* Na2ScH5 (space group P4/mmm): N12 harmonic average of the effective mass of holes over crystal directions 0.866 m0
* double perovskite MgLa2GeO6: MACE-MPA-0 (machine-learned potential) atomic volume 12.1 Å^3/atom
* MnP-type zirconium monotelluride (space group Pnma): PET-MAD-S 1.6 (machine-learned potential) atomic volume 24.9 Å^3/atom; vs experiment: volume 24.20 Å³/atom (293 K, diffraction)
* ordered BaS0.25Se0.75 (space group Cmmm): HSE06 computed minimum direct band gap 2.896 eV, harmonic average of the effective mass of holes over crystal directions 0.514 m0